cubic Hf6Be15B8 (space group Fm-3m, #225)
functional: r²SCAN
V/N: 10.2 Å³/atom

orthorhombic ReAsSe (space group Pmn21, #31)
functional: r2SCAN+rVV10
V/N: 17.7 Å³/atom

KBi3O6 (space group R3)
functional: r²SCAN
V/N: 16.8 Å³/atom

rhombohedral Bi2CdHfO6 (space group R3, #146)
functional: HSE06
V/N: 15.0 Å³/atom

orthorhombic ZrGe2TeF6 (space group Amm2, #38)
functional: r2SCAN+D4
V/N: 18.7 Å³/atom

rhombohedral Ca2SbI (space group R-3m, #166)
functional: r2SCAN+rVV10
V/N: 34.2 Å³/atom

tetragonal BaBiI (space group P4/nmm, #129)
functional: r2SCAN+rVV10
V/N: 38.8 Å³/atom

hexagonal CaPd3Zn2 (space group P6/mmm, #191)
functional: PBEsol
V/N: 17.3 Å³/atom

tetragonal V3Fe3H (space group P4/mmm, #123)
functional: r²SCAN
V/N: 11.1 Å³/atom

monoclinic In2Sn17 (space group C2, #5)
functional: r2SCAN+rVV10
V/N: 36.1 Å³/atom

CdSnGeS4 (space group I-4)
functional: r2SCAN+rVV10
V/N: 23.1 Å³/atom

cubic InWO3 (space group Pm-3m, #221)
functional: PBEsol
V/N: 12.4 Å³/atom

trigonal NaSbF6 (sodium hexafluoroantimonate) (space group P312, #149)
functional: r²SCAN
V/N: 14.6 Å³/atom
experimental value: NaSbF6 (Fm-3m): volume 17.13 Å³/atom (diffraction)

monoclinic Na4MgCr3O12 (space group C2/c, #15)
functional: r²SCAN
V/N: 13.0 Å³/atom

monoclinic AuS2 (space group C2/c, #15)
functional: r2SCAN+rVV10
V/N: 23.3 Å³/atom

TiOsB (space group P-62m)
functional: r²SCAN
V/N: 11.6 Å³/atom